When Ag2TlSb (P-6m2) is calculated with DFT (r2SCAN), the volume is 24.2 Å³/atom.
We ran DFT (r2SCAN) on Ba4Ti3Si3O16 (Cmc21) and found that its volume is 15.1 Å³/atom.
We ran DFT (PBE) on ordered NbSe1.5S1.5 (Pm) and found that its formation energy is -0.73 eV/atom.
When Li6B2H (P-6m2) is calculated with DFT (r2SCAN), the volume is 14.1 Å³/atom.
We ran hybrid DFT (HSE06) on Li2NbSbO6 (P-1) and found that its calculated least direct gap is 5.20 eV.
When CaPbTeO6 (P312) is calculated with hybrid DFT (HSE06), the calculated band gap is 3.51 eV.
When KLiBr2 (R-3m) is calculated with r2SCAN+rVV10, the formation energy is -1.81 eV/atom.
When PbGe3Te4 (R3m) is calculated with DFT (r2SCAN), the electron effective mass is 0.26 m_e.
When SnGeO3 (C2/m) is calculated with DFT (r2SCAN), the magnetic moment is 0.00 μB/atom.
We ran a calculation of effective masses (r2SCAN on HSE06's structure, without spin-orbit coupling) on TlRa2NbO6 (Fm-3m) and found that its mean hole mass is 0.83 mₑ, its density-of-states mass of the electrons is 0.68 mₑ, its electron mass in the lightest direction is 0.33 mₑ, its electron mass in the heaviest direction is 0.33 mₑ, its electrons' distance to the next band at their edge is 1.58 eV and its density-of-states mass of the holes is 8.69 mₑ.
When Pt2Tl (P63/mmc) is calculated with DFT (r2SCAN), the density is 18.58 g/cm³, the energy above competing phases is 174 meV/atom, the cohesive energy is 4.44 eV/atom and the states at Fermi level is 0.23 per eV per atom.
When CuNbF6 (R-3) is calculated with r2SCAN+D4, the density is 4.21 g/cm³ and the energy above competing phases is 30 meV/atom.
When CsCd4As3 (P4/mmm) is calculated with DFT (r2SCAN), the highest vibration at Γ, without the longitudinal shift is 183 cm⁻¹, the lowest optical vibration is 38 cm⁻¹ and the frequency of Cs in step with its own copies is 43 cm⁻¹.
We ran DFT (r2SCAN) on Sr2P2O7 (Pnma) and found that its volume is 14.4 Å³/atom. Experiment gives it a volume of 14.34 Å³/atom (diffraction).
When Na5SnTe (P63/mmc) is calculated with DFT (r2SCAN), the formation energy is -0.56 eV/atom.
When rock-salt lead telluride is calculated with r2SCAN+rVV10, the lowest optical vibration is 36 cm⁻¹ and the highest vibration at Γ, with the longitudinal shift is 119 cm⁻¹.
When gamma-palladium chloride is calculated with r2SCAN+rVV10, the density is 4.53 g/cm³, the energy above competing phases is -124 meV/atom and the cohesive energy is 3.07 eV/atom. When PdCl2 (phase not stated) is measured, the density is 4.08 g/cm³ (291 K) and the cohesive energy is 2.83 eV per atom (heats of formation).
When Lu(SeO3)F (P21/m) is calculated with hybrid DFT (HSE06) (remark: without LO-TO splitting), the highest zone-center phonon is 897 cm-1.
When Tl2Se4Cl (C2) is calculated with r2SCAN+rVV10, the formation energy is -0.40 eV/atom.
We ran hybrid DFT (HSE06) on ordered InI0.5Br0.5 (Pmmn) and found that its calculated band gap is 1.29 eV.
When Ca3PN (R-3c) is calculated with DFT (r2SCAN), the formation energy is -1.24 eV/atom.
We ran DFT (r2SCAN) on B2 CoBe and found that its formation energy is -0.17 eV/atom.
When gamma-gallium selenide is calculated with DFT (r2SCAN), the volume is 25.7 Å³/atom. As measured, GaSe (P63/mmc) has a volume of 24.24 Å³/atom (diffraction).
When Y3MgH8 (Pm-3m) is calculated with DFT (r2SCAN), the magnetic moment is 0.07 μB/atom.
We ran r2SCAN, of the electrons alone, at long wavelengths on rhombohedral PZO (R3m) and found that its refractive index is 2.327 and its birefringence is 0.053. In experiments on PbZrO3 (Pbam), the refractive index is 2.18 (at 589 nm, middle principal value).
We ran DFT (r2SCAN) on LuRhCd4 (F-43m) and found that its volume is 19.8 Å³/atom.
We ran DFT (PBE) on Sc6ReSb2 (P-62m) and found that its magnetic moment is 0.00 μB/atom.
When NaNbO2 (P63/mmc) is calculated with rev-vdW-DF2, the volume is 11.0 Å³/atom. In the lab, it shows a volume of 11.01 Å³/atom (diffraction).
When Rh2BeZn (P4/mmm) is calculated with phonons alone in PBEsol, at 300 K, the mean free path of electrons at 300 K is 9.2 nm.
When Zn2BeSe3 (Imm2) is calculated with a calculation of effective masses (r2SCAN on HSE06's structure, without spin-orbit coupling), the hole mass in the lightest direction is 0.24 mₑ, the hole mass in the heaviest direction is 3.41 mₑ, the holes' distance to the next band at their edge is 0.12 eV, the electrons' least distance to the next band, among the states near their edge is 1.44 eV and the holes' least distance to the next band, among the states near their edge is 0.03 eV.
When α-germanium telluride is calculated with vdW-DF3-opt2, the volume is 27.4 Å³/atom. As measured, GeTe (Fm-3m) has a volume of 27.27 Å³/atom (diffraction).
When HfBe2 (Fd-3m) is calculated with DFT (r2SCAN), the formation energy is -0.10 eV/atom.